Computed values

Na2In2GeS6 [Cc] | optB86b-vdW | lattice constant a 12.182 Å | lattice constant b 7.810 Å | lattice constant c 12.337 Å | cell angle β 109.02 degrees [lab value: a = 12.165, b = 7.821, c = 12.236 Å (single crystal, 293 K, single-crystal X-ray diffraction, on the paper's own axes)]
B1 NaBr | r2SCAN0 | lattice constant a 5.940 Å [lab value: a = 5.95 Å (rock salt, X-ray diffraction)]
ScF3 [Pm-3m] | vdW-DF3-opt2 | lattice constant a 4.036 Å [lab value: a = 4.01 Å (cubic, A-site-vacant perovskite)]
K3Ta2AsSe11 [Cc, No. 9] | MS2 | lattice constant a 14.958 Å | lattice constant b 13.229 Å | lattice constant c 9.977 Å | cell angle β 99.41 degrees
L12 Cu3Au [Pm-3m, No. 221] | optB88-vdW | lattice constant a 3.783 Å [lab value: a = 3.743 Å (quoted from Okamoto et al.)]
MnB4 [P2_1/c, No. 14] | vdW-DF2 | lattice constant a 5.553 Å | lattice constant b 5.371 Å | lattice constant c 5.579 Å | cell angle β 115.35 degrees [lab value: a = 5.896, b = 5.367, c = 5.503 Å (monoclinic, P2_1/c setting, powder XRD, on the paper's own axes)]
Ti3AlC2 MAX phase | r2SCAN+D3 | lattice constant a 3.054 Å | lattice constant c 18.522 Å [lab value: a = 3.075, c = 18.578 Å]
YB6 [Pm-3m] | DFT-LDA | lattice constant a 4.041 Å [lab value: a = 4.08 Å (CaB6 type)]
Y3Al5O12 garnet | HSE06+D3 | lattice constant a 11.905 Å [lab value: a = 12 Å (cubic)]
Cu2CoSnS4 [I-42m] | LAK | lattice constant a 5.476 Å | lattice constant c 10.953 Å [lab value: a = 5.396, c = 10.789 Å (X-ray powder diffraction)]
PbCu2O2 [C2/c] | GGA-PBEsol | lattice constant a 8.058 Å | lattice constant b 8.190 Å | lattice constant c 6.041 Å | cell angle β 132.99 degrees [lab value: a = 8.223, b = 8.289, c = 6.015 Å (diffraction, on the paper's own axes)]
3R-CuFeO2 | r2SCANh | lattice constant a 3.029 Å | lattice constant c 17.066 Å [lab value: a = 3.034, c = 17.166 Å (diffraction)]
ErFeO3 [Pnma, No. 62] | PBE+U | lattice constant a 5.621 Å | lattice constant b 7.682 Å | lattice constant c 5.277 Å [lab value: a = 5.593, b = 7.602, c = 5.269 Å (295 K, powder XRD, on the paper's own axes)]
wurtzite MgTe [P6_3mc, No. 186] | HSE | lattice constant a 4.576 Å | lattice constant c 7.436 Å [lab value: a = 4.54, c = 7.395 Å]
perovskite KMgF3 | PBE0 | lattice constant a 4.004 Å [lab value: a = 4.008 Å (cubic perovskite)]
B2 TlBr | optB88-vdW | lattice constant a 3.994 Å [lab value: a = 3.99 Å (CsCl type)]
Li2BeF4 [R-3] | GGA-PBE | lattice constant a 13.496 Å | lattice constant c 9.014 Å [lab value: a = 13.281, c = 8.888 Å (X-ray diffraction)]
WAl4 [Cm, No. 8] | PBE+D3 | lattice constant a 5.220 Å | lattice constant b 17.612 Å | lattice constant c 5.177 Å | cell angle β 99.80 degrees
BaCuSF [P4/nmm, No. 129] | optB86b-vdW | lattice constant a 4.085 Å | lattice constant c 8.982 Å [lab value: a = 4.123, c = 9.033 Å]
EuAuSb [P6_3/mmc, No. 194] | r2SCAN+rVV10 | lattice constant a 4.681 Å | lattice constant c 8.296 Å [lab value: a = 4.671 Å (X-ray diffraction)]
NaCl-type RbH | LAK | lattice constant a 5.954 Å [lab value: a = 6.05 Å (rock salt)]
MoSi2-type OsAl2 | revTPSS | lattice constant a 3.151 Å | lattice constant c 8.313 Å [lab value: a = 3.162, c = 8.302 Å]
ilmenite NaBiO3 [R-3, No. 148] | r2SCAN+D3 | lattice constant a 5.569 Å | lattice constant c 15.700 Å [lab value: a = 5.567, c = 15.989 Å (neutron powder diffraction)]
MnP-type PtSi | GGA-PBE | lattice constant a 5.663 Å | lattice constant b 3.628 Å | lattice constant c 5.990 Å [lab value: a = 5.93 Å (oP8, on the paper's own axes)]
Ni2B [I4/mcm] | optB88-vdW | lattice constant a 4.967 Å | lattice constant c 4.295 Å [lab value: a = 4.99, c = 4.245 Å (CuAl2 type (C16), X-ray diffraction)]
NaBa4Sb3O12 [Im-3m, No. 229] | HSEsol | lattice constant a 8.208 Å [lab value: a = 8.221 Å (cubic)]
EuCd2P2 [P-3m1, No. 164] | r2SCAN+D4 | lattice constant a 4.319 Å | lattice constant c 7.075 Å [lab value: a = 4.325, c = 7.177 Å (trigonal CaAl2Si2-type, 298 K, XRD)]
BaGa4Se7 [Pc, No. 7] | r2SCAN+D3 | lattice constant a 7.647 Å | lattice constant b 6.525 Å | lattice constant c 14.720 Å | cell angle β 121.07 degrees [lab value: a = 7.625, b = 6.511, c = 14.702 Å (X-ray diffraction, on the paper's own axes)]
CdI2-type GeI2 [P-3m1] | OFR2 | lattice constant a 4.196 Å | lattice constant c 6.913 Å [lab value: a = 4.249, c = 6.833 Å (hexagonal, single crystal)]
β-Na2S2 [P6_3/mmc, No. 194] | vdW-DF-cx | lattice constant a 4.491 Å | lattice constant c 10.177 Å [lab value: a = 4.494, c = 10.228 Å (β, Li2O2 type, X-ray diffraction)]
orthorhombic ZnSb | GGA-PBEsol | lattice constant a 6.153 Å | lattice constant b 7.671 Å | lattice constant c 8.056 Å [lab value: a = 6.205, b = 7.746, c = 8.103 Å (orthorhombic ZnSb, 300 K, powder XRD, on the paper's own axes)]
hcp Tm [P6_3/mmc, No. 194] | HSE | lattice constant a 3.551 Å | lattice constant c 5.715 Å [lab value: a = 3.53, c = 5.57 Å (hcp (A3))]